First-principles data

copper [Fm-3m] by EAM (force field) -> average volume per atom 11.8 A^3/atom [lab value: volume 11.79 Å³/atom (293 K, diffraction)]
MnIn2 [P4/mmm] by SCAN (remark: doubtful: it includes the strain energy of another functional's geometry) -> heat of formation -0.03 eV per atom
Mg3Be2Se4Te [R3m] by PET-OMat-S (machine-learned potential) -> average volume per atom 24.2 A^3/atom
ZrVS2Se2 [P-3m1], biaxial ε_∥ = -1%, (0001) plane by rev-vdW-DF2 -> unit-cell parameter a 3.493 Å, lattice parameter c 11.83 Å, theoretical density 4.840 g/cm^3, average distance from each atom to its closest neighbor 2.528 Å, distance from zirconium to the closest atom in its first coordination shell 2.538 Å, longest Zr bond length in the first coordination shell 2.538 Å
InGaCrAlO6 [R3], spins 120° spiral by r²SCAN -> net spin moment 0.00 μB/atom
Nb5Se4 [I4/m], +2.25% [001]/[100] shear strain by r²SCAN -> DOS within ~0.2 eV of E_F 0.517 states/eV per atom, total energy per atom referenced to zero strain 2.271 meV per atom, τ_shear 1.692 GPa
VCu2Ge [I4/mmm], uniaxial [110] strain of +1% by r²SCAN -> avg. transverse strain ε_T -0.295 %
B2 CoGa [Pm-3m], at 10 GPa by HISS -> average volume per atom 10.7 A^3/atom [lab value: CoGa (Pm-3m) at ambient pressure: volume 11.92 Å³/atom (diffraction)]
manganese(II) oxide [R-3m] by rigid-ion Morse (force field) (remark: doubtful) -> average volume per atom 10.9 A^3/atom [lab value: MnO (Fm-3m): volume 10.97 Å³/atom (diffraction)]
Sn2S3Te [P3m1], uniaxial [1-100] strain of +1.5% by rev-vdW-DF2 -> unit-cell parameter a 3.805 Å, lattice parameter c 12.25 Å, theoretical density 5.044 g/cm^3, average distance from each atom to its closest neighbor 2.671 Å, distance from tellurium to the closest atom in its first coordination shell 2.946 Å, longest Te bond length in the first coordination shell 2.952 Å
CrPt4PdP [P4/mmm] by r²SCAN -> average volume per atom 15.0 A^3/atom
lithium aluminum selenide [Pmm2] by HSE -> strong optical absorption onset E_onset at 10 μm⁻¹ 4.910 eV, optical reflectivity at a wavelength of 589 nm 14.48 %, refractive index at 589 nm 2.229, imaginary part of the refractive index at 589 nm 0.000, refractive index at 193 nm 2.708, imaginary part of the refractive index at 193 nm 1.438
keatite (silica), uniaxial [110] strain of -1.5% by Vashishta (force field) -> total energy per atom referenced to zero strain 0.454 meV per atom, uniaxial normal stress (compression negative) -0.688 GPa
Sc5HfN5 [C2/m], under 6 GPa pressure by r²SCAN -> DOS within ~0.4 eV of E_F 0.270 states/eV per atom
MgHgZn2TeSe3 [P1] by r²SCAN -> total energy with respect to the Cm configuration with 67% unlike-atom pairs -6.589 meV per atom
FeZnPb2O6 [R3], -1.5% uniaxial strain along [0001] by PET-OMat-S (machine-learned potential) -> average volume per atom 12.9 A^3/atom
ScRuC2 [P4/nmm] by r²SCAN -> compression modulus 208 GPa
HfSn2TiS8 [C2/m], biaxial ε_∥ = +1.2%, (001) plane by r2SCANh -> calculated energy gap 0.95 eV
TmTlTe2 [R-3m] by GGA-PBEsol (remark: not the ground state) -> unit-cell parameter a 4.373 Å, lattice parameter c 23.45 Å, theoretical density 8.062 g/cm^3, average distance from each atom to its closest neighbor 3.125 Å [lab value: a = 4.43, c = 24.25 Å (α-NaFeO2 type), density 7.58 g/cm³ (α-NaFeO2 type, X-ray density)]
GdNiPb2 [P4/nmm] by GGA-PBEsol -> heat of formation -0.35 eV per atom
La2SnI2 [R-3m] by optPBE-vdW -> heat of formation -1.45 eV per atom
Re3Si [Pm-3n] by r²SCAN -> DOS within ~0.2 eV of E_F 0.877 states/eV per atom
As3SeS2Cl3 [P1], P1 order with 53% unlike pairs by DFT-LDA (remark: doubtful: it includes the strain energy of another functional's geometry) -> total energy with respect to the R3-ordered phase 46.57 meV per atom
Sc2FeCo3 [R-3m] by DFT-LDA (remark: doubtful) -> elastic tensor component C44 59.50 GPa, magnetocrystalline anisotropy energy (MAE, easy axis positive) -0.060 meV per atom, MCA energy density (+ easy axis, − easy plane) -0.771 MJ/m³, orbital magnetic moment of the most magnetic element 0.040 Bohr magnetons, isotropic Poisson ratio (VRH) 0.324, isotropic aggregate V_P 6.297 km s⁻¹
SnCd3SeTe3 [R3m] by PET-OMAD-S (machine-learned potential) (remark: without LO-TO splitting) -> top zone-centre optical mode 166 cm⁻¹
Li3AuTe2 [I4_132] by r²SCAN -> calculated min. direct gap 2.031 eV
Ca2Pd6Ga [C2/m], uniaxial [100] strain of -1% by PET-OMAD-S (machine-learned potential) -> average volume per atom 17.6 A^3/atom
Cd5HgS3Te3 [Cm] by Stillinger-Weber (force field) -> average volume per atom 29.1 A^3/atom
In2Au4SbBi [Cccm] by GGA-PBEsol -> total energy with respect to the Fmmm-ordered phase 9.696 meV per atom
Mn2Ti3AlS8 [R-3m] by PBEsol+DMFT -> maximum PM-phase persistent d-shell moment 4.715 Bohr magnetons, largest unscreened (instantaneous) d-shell local moment 4.747 Bohr magnetons
Ta3ReS6Se2 [Imm2], +1.5% biaxial strain in the (010) plane by HISS -> calculated energy gap 0.00 eV
Mg2ZnSnO4 [C2/m] by GGA-PBEsol (remark: doubtful: it relaxed to a cell whose proportions differ from the given one's by over 8%) -> CBM effective mass 0.60 mₑ